Calculated properties

Compound  Space group  System  Method  Remark  Result  measured
orthorhombic indium(III) telluride  Imm2  -  r²SCAN+rVV10  -  E_form -0.4 eV atom⁻¹  In2Te3 (F-43m): formation enthalpy -47.4 kcal/mol (298 K, combustion calorimetry)
monoclinic indium(III) bromide  C2/m  -  DFT-HSE06  -  lattice parameter along the a axis 6.851 Å; unit-cell edge length b 11.866 Å; lattice parameter c 7.620 Å; unit-cell angle β 107.09 °  a = 6.646, b = 11.641, c = 6.633 Å (diffraction, on the paper's own axes)
rhombohedral silver orthoperiodate  R-3c  on the r2SCAN structure  CAM-B3LYP  -  calculated minimum direct band gap 4.13 eV  band gap 1.4 eV (optical)
cubic perovskite KTO  -  -  revPBE  without LO-TO splitting  ω_max(Γ) 487 cm⁻¹  highest zone-centre phonon 543 cm⁻¹ (powder, 300 K, infrared reflectivity)
rhombohedral thallium bismuth sulfide  R-3m  -  PBE0  -  calculated minimum direct band gap 1.56 eV  band gap 0.4 eV
cubic Ba2YbTaO6  Fm-3m  -  DFT-PBE  -  site-resolved spin magnetic moment of Yb 0.83 Bohr magnetons  -
spinel trinickel tetrasulfide  -  on the r2SCAN structure  RPA  -  E_form -0.4 eV atom⁻¹  formation enthalpy -301.11 kJ/mol (298 K)
rock-salt rubidium iodide  -  -  revPBE  -  Γ-point TO mode frequency 52.9 cm⁻¹  zone-centre TO phonon 75.01 cm⁻¹ (rock salt)